Calculated properties

r2SCAN meta-GGA gives MgAl2TiO6 [P-3m1] a mass per unit volume of 3.410 g/cm3, a mean distance to the closest neighbouring atom of 1.839 Å, a lattice parameter a of 2.998 Å, a lattice parameter c of 13.89 Å and a ⟨dNN⟩ (Ti site, 6-fold coordination) of 1.973 Å.

r2SCAN meta-GGA predicts that YPd2Zn [P63/mmc] has a mass per unit volume of 8.216 g/cm3, a mean distance to the closest neighbouring atom of 2.706 Å, a lattice parameter a of 4.372 Å, a lattice parameter c of 8.965 Å and a minimum distance from Pd to any other atom of 2.627 Å. When YPd2Zn (P63/mmc) is measured, a = 4.373, c = 8.914 Å (X-ray diffraction).

HSE06+D3 predicts that C10H6Al2F4N4 [C2/m] has a mass per unit volume of 1.653 g/cm3, a mean distance to the closest neighbouring atom of 1.284 Å, a lattice parameter a of 11.26 Å, a lattice parameter b of 9.643 Å, a lattice parameter c of 5.837 Å and a β angle of the conventional unit cell of 98.34 deg.

r2SCAN meta-GGA predicts that Hf8Cr [I4/mmm] has a mass per unit volume of 12.96 g/cm3, a mean distance to the closest neighbouring atom of 2.881 Å, a lattice parameter a of 10.70 Å, a lattice parameter c of 3.312 Å and a d_avg (Hf site to first-shell neighbours) of 3.155 Å.

r²SCAN+D3(BJ) gives Ti5S4Se6 [Cm] (Cm order with 47% unlike pairs) a mass per unit volume of 4.496 g/cm3, a mean distance to the closest neighbouring atom of 2.462 Å, a lattice parameter a of 13.29 Å, a lattice parameter b of 3.481 Å, a lattice parameter c of 13.44 Å and a β angle of the conventional unit cell of 90.82 deg.

r2SCAN meta-GGA gives TiCo2IrSi5 [P3m1] a mass per unit volume of 6.585 g/cm3, a mean distance to the closest neighbouring atom of 2.331 Å, a lattice parameter a of 3.867 Å, a lattice parameter c of 9.705 Å and a ⟨dNN⟩ (Ir site, 8-fold coordination) of 2.474 Å.

r2SCAN meta-GGA predicts that HfWO4 [I-4m2] has a mass per unit volume of 9.456 g/cm3, a mean distance to the closest neighbouring atom of 2.013 Å, a lattice parameter a of 4.006 Å, a lattice parameter c of 9.330 Å and a ⟨dNN⟩ (W site, 6-fold coordination) of 2.030 Å.

DFT (PBEsol) gives bcc K a mass per unit volume of 0.952 g/cm3. When it is measured, the density is 0.87 g/cm³ (288 to 293 K).

DFT (PBEsol) gives ScAuPd4 [F-43m] a mass per unit volume of 11.39 g/cm3, a mean distance to the closest neighbouring atom of 2.727 Å, a lattice parameter a of 7.301 Å and a ⟨dNN⟩ (Sc site, 16-fold coordination) of 3.061 Å.

r2SCAN meta-GGA predicts that TaNb5P6 [R3] has a mass per unit volume of 5.804 g/cm3, a mean distance to the closest neighbouring atom of 2.408 Å, a lattice parameter a of 6.038 Å, a lattice parameter c of 22.60 Å and a ⟨dNN⟩ (P site, 4-fold coordination) of 2.424 Å.

HSE06 hybrid DFT gives CaTl2MoWO8 [R3m] a mass per unit volume of 6.201 g/cm3, a mean distance to the closest neighbouring atom of 1.937 Å, a lattice parameter a of 6.101 Å, a lattice parameter c of 21.35 Å and a ⟨dNN⟩ (Ca site, 6-fold coordination) of 2.471 Å.

DFT (PBEsol) gives CuS2O7 [P-1] a mass per unit volume of 2.905 g/cm3, a mean distance to the closest neighbouring atom of 1.519 Å, a lattice parameter a of 5.069 Å, a lattice parameter b of 6.771 Å, a lattice parameter c of 8.159 Å and a ⟨dNN⟩ (Cu site, 6-fold coordination) of 2.083 Å.

DFT (PBEsol) predicts that CaCu2SiSe3Te [Ama2] has a mass per unit volume of 4.926 g/cm3, a mean distance to the closest neighbouring atom of 2.407 Å, a lattice parameter a of 8.906 Å, a lattice parameter b of 8.355 Å and a lattice parameter c of 10.14 Å.

r2SCAN meta-GGA predicts that Co2AgCu2In [P-6m2] has a mass per unit volume of 9.207 g/cm3, a mean distance to the closest neighbouring atom of 2.516 Å, a lattice parameter a of 4.345 Å, a lattice parameter c of 5.159 Å and a ⟨dNN⟩ (Co site, 14-fold coordination) of 2.786 Å.

r2SCAN meta-GGA predicts that NbRu [P4/nmm] has a mass per unit volume of 10.06 g/cm3, a mean distance to the closest neighbouring atom of 2.620 Å, a lattice parameter a of 3.164 Å, a lattice parameter c of 6.399 Å and a ⟨dNN⟩ (Ru site, 14-fold coordination) of 2.939 Å.

r2SCAN meta-GGA gives Ba2SnTiO6 [Fm-3m] a mass per unit volume of 6.635 g/cm3, a mean distance to the closest neighbouring atom of 2.173 Å, a lattice parameter a of 8.132 Å and a minimum distance from Sn to any other atom of 2.081 Å.

DFT (PBEsol) gives Li3PTe2S2 [Pc] a mass per unit volume of 3.258 g/cm3, a mean distance to the closest neighbouring atom of 2.284 Å, a lattice parameter a of 6.478 Å, a lattice parameter b of 7.109 Å, a lattice parameter c of 10.20 Å and a β angle of the conventional unit cell of 126.4 deg.

r2SCAN meta-GGA gives Zr4MoN4 [I4/m] a mass per unit volume of 7.479 g/cm3, a mean distance to the closest neighbouring atom of 2.225 Å, a lattice parameter a of 7.071 Å, a lattice parameter c of 4.590 Å and a ⟨dNN⟩ (Mo site, 4-fold coordination) of 2.242 Å.

DFT (PBEsol) gives HfRhGa [Pnma] a mass per unit volume of 11.92 g/cm3, a mean distance to the closest neighbouring atom of 2.587 Å, a lattice parameter a of 6.397 Å, a lattice parameter b of 4.150 Å, a lattice parameter c of 7.370 Å and a ⟨dNN⟩ (Hf site, 16-fold coordination) of 3.082 Å.

r2SCAN meta-GGA gives HfSe2 [Pca2_1] a mass per unit volume of 8.175 g/cm3, a mean distance to the closest neighbouring atom of 2.637 Å, a lattice parameter a of 6.663 Å, a lattice parameter b of 6.356 Å, a lattice parameter c of 6.455 Å and a d_avg (Se site to first-shell neighbours) of 2.739 Å. In experiments on HfSe2 (P-3m1), the density is 7.46 g/cm³.

DFT (PBEsol) predicts that HgInAs [C2/m] has a mass per unit volume of 9.317 g/cm3, a mean distance to the closest neighbouring atom of 2.792 Å, a lattice parameter a of 5.795 Å, a lattice parameter b of 5.691 Å, a lattice parameter c of 8.808 Å and a β angle of the conventional unit cell of 106.7 deg.

r2SCAN meta-GGA gives Zr4Ni4LiAg [P4/mnc] a mass per unit volume of 7.176 g/cm3, a mean distance to the closest neighbouring atom of 2.656 Å, a lattice parameter a of 7.187 Å and a lattice parameter c of 6.401 Å.

r2SCAN meta-GGA gives HfSc2Zn3 [P4/mmm] a mass per unit volume of 7.079 g/cm3, a mean distance to the closest neighbouring atom of 2.864 Å, a lattice parameter a of 3.298 Å, a lattice parameter c of 10.02 Å and a ⟨dNN⟩ (Sc site, 14-fold coordination) of 3.063 Å.

r2SCAN meta-GGA gives WNbSi4C6 [P3m1] a mass per unit volume of 5.588 g/cm3, a mean distance to the closest neighbouring atom of 1.920 Å, a lattice parameter a of 3.126 Å, a lattice parameter c of 16.19 Å and a ⟨dNN⟩ (Nb site, 4-fold coordination) of 2.073 Å.